{"formula": "FeGa2", "sg": "P4/mmm, #123", "xc": "MACE-MPA-0 (machine-learned potential)", "remark": "not the ground state", "lowest Γ-point phonon frequency excluding acoustic modes (imaginary reported as negative) [1/cm]": 122.3}
{"formula": "Al5As4Sb", "sg": "Imm2, #44", "xc": "LDA", "m_h* (harmonic average over directions) [mₑ]": 0.332}
{"formula": "InSn3", "sg": "I-42d, #122", "xc": "SevenNet-0 (machine-learned potential)", "enthalpy of formation [eV atom⁻¹]": 0.0}
{"formula": "CsRb3P2Br10", "sg": "Pmm2, #25", "xc": "PET-MAD-S 1.6 (machine-learned potential)", "remark": "without LO-TO splitting", "top zone-centre optical mode [1/cm]": 379}
{"formula": "Fe2Co2Al3Si", "sg": "P4/mmm, #123", "case": "+2% [001] uniaxial strain", "xc": "SevenNet-0 (machine-learned potential)", "volume [A^3/atom]": 11}
{"formula": "C4H12F4O2Se2Sn2", "sg": "P-1, #2", "case": "external pressure of 1 GPa", "xc": "rVV10", "remark": "without LO-TO splitting", "top zone-centre optical mode [1/cm]": 3094}
{"formula": "BaLaFe4O7", "sg": "I-4, #82", "xc": "PBEsol", "net magnetic moment μ [Bohr magnetons per atom]": 1.3}
{"formula": "Cu2CdSiTe4", "sg": "Aem2, #39", "xc": "PBEsol", "optical transition energy (median) [eV]": 2.749, "E − E(I-42m ordering) [meV/atom]": 21.89}
{"formula": "YSc2Au3", "sg": "P4/mmm, #123", "xc": "PET-OMAD-S (machine-learned potential)", "B_0 [GPa]": 101}
{"formula": "Ag2ZnBr2I2", "sg": "P1, #1", "xc": "GFN1-xTB (tight binding)", "calculated direct band gap [eV]": 2.986}
{"formula": "TiGe3S4Se4", "sg": "P3m1, #156", "case": "external pressure of 1 GPa", "xc": "r2SCAN+D3(BJ)", "volume [A^3/atom]": 20}
{"formula": "ZrCo6Ge4Si2", "sg": "P-6m2", "case": "+3% biaxial strain in the (0001) plane", "xc": "r²SCAN", "unit-cell edge length a [Å]": 5.124, "unit-cell edge length c [Å]": 7.477, "mass density [g/cm³]": 7.730, "⟨d_NN⟩ [Å]": 2.396, "shortest center-to-vertex distance in the Zr coordination polyhedron [Å]": 2.547, "maximum first-shell Zr–neighbour separation r_max [Å]": 3.172}
{"formula": "NaAgTe", "sg": "Cmme", "xc": "PBEsol", "conduction-band effective mass [mₑ]": 0.39}
{"formula": "Sr2ScNbO6", "sg": "P4/mbm", "xc": "r²SCAN", "volume [A^3/atom]": 13}
{"formula": "Sn2TiO4", "sg": "P4_2/mbc, #135", "case": "+1.5% [110] uniaxial strain", "expt.": "unstrained Sn2TiO4 (P42/mbc): band gap 1.5 eV (powder, surface photovoltage spectroscopy)", "xc": "HSE06", "calculated band gap [eV]": 2.0}
{"formula": "CdGa4P4Se", "sg": "R3m, #160", "xc": "HSE06", "calculated direct band gap [eV]": 2.175}
{"formula": "LaCo2Ga2", "sg": "P4/nmm, #129", "xc": "PET-OMat-S (machine-learned potential)", "shear modulus (VRH average) [GPa]": 23.33, "E_Hill [GPa]": 64.93, "elastic modulus C11 [GPa]": 142.4, "elastic modulus C12 [GPa]": 70.06, "elastic modulus C13 [GPa]": 87.47, "elastic modulus C33 [GPa]": 126.1}
{"formula": "V2GeO6", "sg": "C2/m", "case": "spins ferromagnetic", "xc": "r²SCAN", "volume [A^3/atom]": 10}
{"formula": "HgInTeI", "sg": "P3m1, #156", "case": "+1.6% biaxial strain in (0001), no Poisson relaxation", "xc": "LDA", "conduction-band effective mass [mₑ]": 0.13}
{"formula": "ZrAs2O6F2", "sg": "P-3m1", "case": "-1.2% uniaxial strain along [0001]", "xc": "rev-vdW-DF2", "strain-induced change in total energy [meV/atom]": 0.283, "applied uniaxial stress (σ > 0 for tension) [GPa]": -0.107}
{"formula": "Y3NbO7", "sg": "Cmcm, #63", "xc": "HSE06", "calculated direct band gap [eV]": 4.562, "m_h* (harmonic average over directions) [mₑ]": 1.843}
{"formula": "Al2Ga2S5Se", "sg": "C2, #5", "xc": "HSE06", "calculated band gap [eV]": 2.1}
{"formula": "MnRu2PtNi4", "sg": "P4/mmm", "xc": "MACE-MPA-0 (machine-learned potential)", "elastic modulus C44 [GPa]": 134.6, "Poisson's ratio (Hill)": 0.306, "speed of sound (longitudinal, polycrystalline) [km s⁻¹]": 5.602, "S-wave velocity of the polycrystalline material [km s⁻¹]": 2.959, "Debye temperature from elastic wave velocities [K]": 422.5}
{"formula": "Mg2ZrVN4", "sg": "P2/m", "xc": "LAK", "density of states within about 0.2 eV of the Fermi energy [states/eV per atom]": 0.394}
{"formula": "NbCo2", "sg": "P6_3/mmc, #194", "case": "under biaxial strain of +0.8% in the (0001) plane", "xc": "r²SCAN", "density of states within about 0.4 eV of the Fermi energy [states/eV per atom]": 1.288, "degree of spin polarisation around E_F [%]": -12.61, "largest on-site spin moment [Bohr magnetons]": 1.611}
{"formula": "La5PSb4", "sg": "I4/mmm, #139", "case": "under biaxial strain of +3.6% in the (001) plane", "xc": "r²SCAN", "unit-cell edge length a [Å]": 4.745, "unit-cell edge length c [Å]": 31.96, "mass density [g/cm³]": 5.596, "⟨d_NN⟩ [Å]": 3.146, "shortest center-to-vertex distance in the P coordination polyhedron [Å]": 3.001, "maximum first-shell P–neighbour separation r_max [Å]": 3.356}
{"formula": "CsBrF2", "sg": "R-3m, #166", "xc": "SCAN", "remark": "doubtful", "m_h* (harmonic average over directions) [mₑ]": 3.551}
{"formula": "trilithium vanadate", "sg": "P2/c, #13", "case": "keeping the Li3NbO4 lattice", "xc": "SOGGA11", "remark": "doubtful", "conduction-band effective mass [mₑ]": 4.32}
{"formula": "Co2Cu2Ni3", "sg": "Cm, #8", "xc": "HSE06", "remark": "doubtful: the cell isn't fully relaxed", "density of states within about 0.2 eV of the Fermi energy [states/eV per atom]": 0.304, "degree of spin polarisation around E_F [%]": -24.31, "largest on-site spin moment [Bohr magnetons]": 2.064}
{"formula": "AgGaS2", "sg": "R-3m", "case": "+1.5% shear strain between [11-20] and [1-100]", "expt.": "unstrained AgGaS2 (I-42d): band gap 2.73 eV", "xc": "HSE06", "calculated band gap [eV]": 1.8}
{"formula": "CdHgZn2S4", "sg": "Pm", "xc": "LMBJ", "conduction-band effective mass [mₑ]": 0.26}
{"formula": "1T-vanadium(IV) selenide", "case": "external pressure of 1.5 GPa", "xc": "PBEsol", "calculated band gap [eV]": 0.0}